First-principles data

| Crystal | Space group | System | Method | Remark | Result | measured |
|---|---|---|---|---|---|---|
| MoReSSe3 | P3m1 | at 2 GPa | PBE+D3(BJ) | - | DOS near EF (about ±0.2 eV) 0.529 states/eV per atom | - |
| Ti | Fm-3m | - | SCAN | - | DOS near EF (about ±0.2 eV) 1.584 states/eV per atom; mean carrier speed at the Fermi energy 3.500 10⁵ m/s; G_Hill 38.82 GPa; aggregate Young's modulus Y (VRH) 103.8 GPa; stiffness matrix element C11 145.4 GPa; stiffness matrix element C12 87.16 GPa | Ti (hcp, P63/mmc): Young's modulus = 110 GPa; Ti (α, P63/mmc): shear modulus = 45.6 GPa |
| TiReS4 | P-6m2 | at 2 GPa | PBE+D3(BJ) | - | DOS near EF (about ±0.2 eV) 0.694 states/eV per atom; DOS spin polarization near EF 30.96 %; maximum atom-resolved spin moment 0.202 Bohr magnetons | - |
| ordered Ni2Si0.5Ge0.5 | P-6m2, hexagonal | - | PBEsol | - | DOS near EF (about ±0.2 eV) 0.575 states/eV per atom | - |
| CdCu3O4 | Pm-3m | - | PBEsol | doubtful | DOS near EF (about ±0.2 eV) 0.704 states/eV per atom | - |
| hcp Co | P63/mmc, hexagonal | - | PBE | - | DOS near EF (about ±0.2 eV) 0.898 states/eV per atom; mean carrier speed at the Fermi energy 3.565 10⁵ m/s; DOS spin polarization near EF -65.92 %; maximum atom-resolved spin moment 1.642 Bohr magnetons | ordered moment = 1.71 μB (powder, for Co) |
| Si7C | P-43m, cubic | -4.5% equibiaxial strain in (001), other strain components zero | PBEsol | - | DOS near EF (about ±0.2 eV) 0.115 states/eV per atom; strain energy 61.20 meV atom⁻¹; mean in-plane stress σ∥ (positive = tensile) -13.79 GPa | - |
| ordered Ta0.5Nb0.5 | P21/m, monoclinic | - | PBE | - | DOS near EF (about ±0.2 eV) 1.395 states/eV per atom; mean carrier speed at the Fermi energy 4.079 10⁵ m/s | - |
| CaPd2Ge2 | I4/mmm, tetragonal | external pressure of 8 GPa | revTPSS | - | DOS near EF (about ±0.2 eV) 0.517 states/eV per atom | - |
| CsCl-type NiAl | - | +2.4% strain applied along the [001] axis | PBEsol | - | DOS near EF (about ±0.2 eV) 0.413 states/eV per atom; mean carrier speed at the Fermi energy 7.016 10⁵ m/s; strain energy 2.828 meV atom⁻¹; uniaxial stress (tension positive) 2.860 GPa | - |
| Hf5AlSiC3 | R3m | - | r²SCAN | - | DOS near EF (about ±0.2 eV) 0.300 states/eV per atom | - |
| TiS | P-6m2, hexagonal | +2% strain applied along the [0001] axis | PBEsol | doubtful | DOS near EF (about ±0.2 eV) 0.177 states/eV per atom | - |
| WZrSb2Cl2 | P-6m2 | - | PBE | - | DOS near EF (about ±0.2 eV) 0.485 states/eV per atom | - |
| SrHfRu4Si4 | C2/m, monoclinic | - | PBEsol | - | DOS near EF (about ±0.2 eV) 0.494 states/eV per atom | - |
| PtSb4 | Ccce, orthorhombic | - | PBEsol | - | DOS near EF (about ±0.2 eV) 0.580 states/eV per atom | - |
| SnMoS4 | P2/m, monoclinic | in the SnMoSe4 lattice | SCAN | - | DOS near EF (about ±0.2 eV) 0.339 states/eV per atom | - |
| NiCu2Ru | P4/mmm | - | WC | - | DOS near EF (about ±0.2 eV) 1.382 states/eV per atom; DOS spin polarization near EF -42.55 %; maximum atom-resolved spin moment 0.703 Bohr magnetons | - |
| BaPbZrNbO6 | P4mm | - | r²SCAN | - | DOS near EF (about ±0.2 eV) 0.282 states/eV per atom | - |
| Ti2HfCN2 | P3m1, trigonal | -4.5% equibiaxial strain in (11-20), other strain components zero | PBE | - | DOS near EF (about ±0.2 eV) 0.316 states/eV per atom; strain energy 94.89 meV atom⁻¹; mean in-plane stress σ∥ (positive = tensile) -35.59 GPa | - |
| Li2RhGa | F-43m, cubic | - | r²SCAN | - | DOS near EF (about ±0.2 eV) 0.314 states/eV per atom; mean carrier speed at the Fermi energy 8.204 10⁵ m/s | - |
| PtBi2 | P31m, trigonal | -4.5% equibiaxial strain in (0001), other strain components zero | r²SCAN | - | DOS near EF (about ±0.2 eV) 0.312 states/eV per atom; strain energy 56.43 meV atom⁻¹; mean in-plane stress σ∥ (positive = tensile) -8.486 GPa | - |
| La4AgAlSn2 | C2/m, monoclinic | - | LDA | - | DOS near EF (about ±0.2 eV) 0.715 states/eV per atom | - |
| rock-salt NbC | - | external pressure of 3 GPa | BLYP | - | DOS near EF (about ±0.2 eV) 0.393 states/eV per atom; mean carrier speed at the Fermi energy 7.609 10⁵ m/s; direction-averaged Drude plasma frequency 7.197 eV; direction-averaged ρλ 7.323 10⁻¹⁶ Ω m² | - |
| HgI | P63mc | - | WC | doubtful | DOS near EF (about ±0.2 eV) 0.436 states/eV per atom; mean carrier speed at the Fermi energy 3.380 10⁵ m/s | - |
| SiGe | I-4m2 | - | r²SCAN | - | DOS near EF (about ±0.2 eV) 0.352 states/eV per atom; mean carrier speed at the Fermi energy 13.74 10⁵ m/s | - |
| delta′-NbN | - | - | LDA | - | DOS near EF (about ±0.2 eV) 0.200 states/eV per atom; mean carrier speed at the Fermi energy 4.815 10⁵ m/s | - |
| AlInMnNi | P4/mmm | +2% biaxial strain in the (001) plane | r²SCAN | - | DOS near EF (about ±0.2 eV) 0.445 states/eV per atom; DOS spin polarization near EF -11.48 %; maximum atom-resolved spin moment 3.426 Bohr magnetons | - |
| Nb6InSi | Pm-3 | - | PBEsol | - | DOS near EF (about ±0.2 eV) 1.278 states/eV per atom | - |
| Hf5C4N | R-3m, rhombohedral | under biaxial strain of +2.4% in the (0001) plane | r²SCAN | - | DOS near EF (about ±0.2 eV) 0.135 states/eV per atom; mean in-plane stress σ∥ (positive = tensile) 12.89 GPa | - |
| Ni | - | - | r²SCAN | - | DOS near EF (about ±0.2 eV) 1.212 states/eV per atom; mean carrier speed at the Fermi energy 3.591 10⁵ m/s; DOS spin polarization near EF -77.03 %; maximum atom-resolved spin moment 0.846 Bohr magnetons | ordered moment = 0.62 μB (for Ni, neutron scattering) |
| ZrGa3 | Pm-3m, cubic | - | LAK | doubtful | DOS near EF (about ±0.2 eV) 0.458 states/eV per atom; mean carrier speed at the Fermi energy 7.459 10⁵ m/s | - |
| CuInSn2O6 | Pmm2, orthorhombic | +1.2% strain applied along the [001] axis | PBEsol | - | DOS near EF (about ±0.2 eV) 0.232 states/eV per atom; DOS spin polarization near EF -73.49 %; maximum atom-resolved spin moment 0.175 Bohr magnetons; strain energy 0.606 meV atom⁻¹; uniaxial stress (tension positive) 1.126 GPa | - |